Relaxed structures from a DFT study of Au on Ba's site in BaTiO3 (P4mm)

They can include metastable forms and reference structures, such as a clean host or a free molecule. Learned potentials proposed many of the starting structures, and made any amorphous part.

A periodic cell (AuBa11O36Ti12, net moment 1 μB), relaxed in DD-RSH-CAM with forces of up to 0.16 eV/Å left:
60
Lattice="-3.972 -7.944 -4.1134 3.972 -7.944 4.1134 -7.944 3.972 4.1134" pbc="T T T"
Ti -5.892 -6.035 -2.23
O -1.999 -11.919 -1.998
O -3.961 -9.947 -1.989
O -5.973 -7.938 -1.983
O -1.951 -7.944 -1.988
O -7.945 -5.979 -1.99
O -3.965 -5.937 -1.994
O -2.003 -3.965 -2.011
Ba -3.971 -7.94 -0.059
Ba -7.951 -3.987 -0.04
Ba -3.996 -3.992 -0.036
O -2.028 -13.859 0.138
O -9.891 -5.999 0.136
O -1.99 -5.967 0.147
O -2.031 -2.033 0.118
O -5.942 -9.916 0.212
O -1.997 -9.92 0.163
O -5.951 -5.972 0.171
O -5.953 -1.984 0.152
Ti -1.998 -9.962 1.94
Ti -6.027 -5.956 1.947
Ti -2.034 -5.977 1.926
Ti -10.032 -5.896 1.882
Ti -9.984 -2.053 1.883
Ti -5.99 -1.998 1.933
Ti -1.977 -1.96 1.865
Ti -5.899 -9.861 1.986
O -1.989 -11.894 2.117
O -3.963 -9.908 2.136
O 0.007 -9.942 2.108
O -5.931 -7.94 2.141
O -1.965 -7.93 2.128
O -7.908 -5.959 2.117
O -3.937 -5.953 2.122
O 0.021 -5.943 2.115
O -5.944 -3.966 2.119
O -1.971 -3.963 2.113
O -7.918 -1.986 2.11
O -3.951 -1.983 2.111
O -5.942 0.003 2.123
O -5.896 -11.911 2.196
O -7.927 -9.875 2.185
O 1.944 -7.943 2.182
Ba -3.958 -3.955 3.917
Ba -7.978 -7.962 4.064
Ba 0.03 -7.955 4.065
Ba -3.952 -7.92 4.093
Ba -7.949 -3.971 4.081
Ba -0.023 -3.96 4.085
Ba -7.975 0.014 4.061
Ba -3.967 -0.024 4.085
O -5.911 -9.892 4.251
O -5.956 -5.955 4.279
O -1.971 -5.952 4.3
O -5.954 -1.984 4.284
Ti -6.028 -6.042 6.067
Ti -1.891 -6.027 6.085
Ti -6.049 -1.901 6.073
O -3.97 -6.013 6.291
Au -3.974 -3.977 7.029

A periodic cell (AuBa11O36Ti12, charge -1), relaxed in DD-RSH-CAM with forces of up to 0.15 eV/Å left:
60
Lattice="-3.972 -7.944 -4.1134 3.972 -7.944 4.1134 -7.944 3.972 4.1134" pbc="T T T"
Ti -5.998 -6.015 -2.189
O -1.968 -11.89 -1.993
O -3.931 -9.946 -1.965
O -5.953 -7.935 -1.96
O -1.948 -7.931 -1.968
O -7.868 -5.952 -1.978
O -3.929 -5.93 -1.967
O -1.967 -3.953 -2.001
Ba -0.043 -11.93 -0.037
Ba -4 -7.954 -0.009
Ba -0.03 -7.946 -0.024
Ba -7.973 -3.989 -0.031
Ba -3.988 -3.978 -0.016
O -1.997 -13.883 0.146
O -9.914 -5.97 0.138
O -1.989 -1.998 0.14
O -5.933 -9.918 0.2
O -1.981 -9.917 0.173
O -5.933 -5.959 0.182
O -1.977 -5.961 0.166
O -5.932 -1.986 0.16
Ti -10.046 -5.942 1.918
Ti -10.047 -2.052 1.916
Ti -2.026 -1.967 1.917
Ti -6.053 -9.977 1.996
Ti -2.053 -9.954 1.969
Ti -6.039 -5.984 1.977
Ti -2.051 -5.963 1.96
Ti -6.03 -2.004 1.96
O -5.909 -11.906 2.104
O -1.947 -11.89 2.13
O -7.896 -9.897 2.093
O 0.066 -9.917 2.126
O -1.948 -7.924 2.144
O 2.004 -7.924 2.102
O -3.901 -5.951 2.145
O 0.064 -5.954 2.125
O -7.882 -5.939 2.123
O -1.942 -3.965 2.126
O -5.917 -3.947 2.141
O -7.876 -1.986 2.112
O -3.892 -1.978 2.128
O -5.924 0.011 2.14
O -3.905 -9.923 2.154
O -5.928 -7.915 2.157
Ba -3.983 -7.944 4.098
Ba -0.004 -7.944 4.086
Ba -3.98 -3.966 4.091
Ba -0.02 -3.973 4.093
Ba -7.981 0.005 4.068
Ba -3.99 -0.011 4.095
O -5.944 -9.918 4.25
O -1.959 -5.953 4.287
O -5.951 -5.947 4.272
O -5.95 -1.981 4.274
Ti -6.014 -5.979 6.077
Ti -2.066 -5.963 6.088
Ti -6.015 -2.01 6.079
O -3.917 -5.976 6.2
Au -4.046 -3.995 8.006
